Calculated properties

With PBE+D3, we obtain for cubic RbCaF₃ an isotropic shear modulus of 27.6 GPa, a Young's modulus of a randomly oriented polycrystal of 70.0 GPa, an orientation-averaged Poisson's ratio of 0.268, a C11 of 108 GPa, a C12 of 21.1 GPa and a C13 of 21.1 GPa. As measured, it has a shear modulus of 27.28 GPa (cubic perovskite, 298 K, Hill average of measured single-crystal elastic constants, ultrasonic pulse) and a Poisson's ratio of 0.27 (perovskite, 298 K, Hill average of measured single-crystal constants, ultrasonic pulse).
Calculations on rhombohedral LaIr₃ in R3̄m with HSEsol yield a lattice constant a of 5.323 Å and a c of 26.288 Å. In the lab, LaIr3 (R-3m) shows a = 5.32, c = 26.34 Å (rhombohedral PuNi3 type, hexagonal setting, diffraction).